With vdW-DF-cx, we obtain for HfTeS in P3m1, trigonal a V/N of 25 Å3/atom.
With r²SCAN+rVV10, we obtain for In2BiSe in I41/amd a V/N of 27 Å3/atom.
With r²SCAN+rVV10, we obtain for Rb₄P₂Se₉ in C2/c, monoclinic a V/N of 32 Å3/atom.
Calculations on spinel MnCr₂O₄ with r²SCAN yield a V/N of 11 Å3/atom. Experimentally, it has a volume of 10.72 Å³/atom (diffraction).
Calculations on Fe₃Ag in Pm-3m, cubic with r²SCAN yield a V/N of 13 Å3/atom.
Calculations on LaRuSi₂ in P2₁/m, monoclinic with r²SCAN yield a V/N of 19 Å3/atom.
Calculations on Sr₂Ni in C2/m, monoclinic with r²SCAN yield a V/N of 38 Å3/atom.
With r²SCAN, we obtain for Sr₂AuN in Cmcm, orthorhombic a V/N of 23 Å3/atom. Experiment gives it a volume of 23.61 Å³/atom (diffraction).